DFT results

Task: estimate the DFT-PBE result for KAg2TaS4 (space group I-42m).
Answer: mean electron mass 0.53 m_e

Q: What does DFT (LDA) give for moncheite (platinum ditelluride)?
A: The volume is 23.5 Å³/atom.
In the lab, it shows a volume of 24.43 Å³/atom (diffraction).